Simulation summary

[DFT-PBE] ScInGa2O6 [P-3m1]: computed direct gap E_g,dir = 2.328 eV
[DFT-PBE] triclinic ordered Ta0.25Nb0.75P [P1, #1]: cell length a = 3.340 Å, b-axis lattice constant = 6.190 Å, cell parameter along the c axis = 6.684 Å
[HSE06@PBE] M'-YTaO4 [P2/c], (010) surface, 16.6 Å film: computed direct gap E_g,dir = 6.191 eV; vs lab value: bulk YTaO4 (C2/c): band gap = 5.0 eV (transmittance)
[DFT-PBEsol] Ni3Sn [Pmmn], (100) surface, 10.5 Å film: electron work function = 4.85 eV
[SevenNet-0 (machine-learned potential)] zinc-blende germanium carbide [F-43m, #216], neutral C vacancy (V_C), supercell of 32 atoms, under carbon-rich conditions: ΔE_f = 0.49 eV
[r2SCAN+D3(BJ)] AlGa3P2As2 [Fmm2] (remark: doubtful: it includes the strain energy of another functional's geometry): excess enthalpy over a mechanical mixture of P-4m2 Al2PAs and P-4m2 Ga2PAs = 2.386 meV per atom
[DFT-PBE] trigonal Cd3S2Se [P3m1, #156], neutral Cd interstitial (Cd_i), 24-site supercell, all Δμ = 0 relative to the elemental phases: ΔE_f = 2.35 eV
[DFT-r2SCAN] PdPtS2Te2, two-dimensional (2D) nanosheet: computed bandgap = 1.30 eV